formula; symmetry; functional; result; measured
Li9 Si1 Sn2; P2/m, #10; r2SCAN; net spin moment 0.00 Bohr magnetons per atom; -
P1 S1 U1; P4/nmm, #129; r2SCAN; mean atomic volume 20.0 Å^3/atom; volume = 19.34 Å³/atom (diffraction)
NaFeCoAs2; P4/nmm; r2SCAN; calculated band gap E_g 0.00 eV; -
Cl4 Rb1 Tl1; I4₁/a, #88; r2SCAN+rVV10; net spin moment 0.00 Bohr magnetons per atom; -